First-principles data

double perovskite Pb2MgTeO6 (Fm-3m, no. 225), biaxial ε∥ = +1%, (001) plane by LDA -> theoretical Eg 1.72 eV
W2Mo2SSe7 (Pm) by LDA -> harmonic average of the effective mass of holes over crystal directions 0.911 mₑ
ZnHgSe2 (P3m1, no. 156) by PBEsol (remark: without LO-TO splitting) -> highest Γ-point phonon frequency 207 cm⁻¹
Zn3Ba2As2O2 (I4/mmm, no. 139) by HSE06 -> theoretical Eg 1.04 eV
ReMoS4 (Cm, no. 8) by optB88-vdW -> V/N 18.3 A^3/atom
zinc-blende InAs (F-43m), +3% biaxial strain in the (110) plane, other dimensions held by GFN1-xTB (tight binding) (remark: without LO-TO splitting) -> highest Γ-point phonon frequency 207 cm⁻¹; vs lab value: unstrained InAs (F-43m): highest zone-centre phonon 214.8 cm⁻¹
gray As, pressure: 2 GPa, input structure: R-3m by r2SCAN+rVV10 (remark: doubtful: it includes the strain energy of another functional's geometry) -> enthalpy relative to the Cmce phase -36.23 meV per atom
TiNb3Li4 (Im-3m), -3% biaxial strain in the (111) plane by r²SCAN (remark: without LO-TO splitting) -> highest Γ-point phonon frequency 505 cm⁻¹